EuRu2P2 (I4/mmm): theory against experiment

Lattice constant a
- calculated, DFT (PBEsol): 4.024 Å
- lab: 4.029 Å (ThCr2Si2 type)

Lattice constant c
- calculated, DFT (PBEsol): 9.899 Å
- lab: 10.772 Å (X-ray diffraction)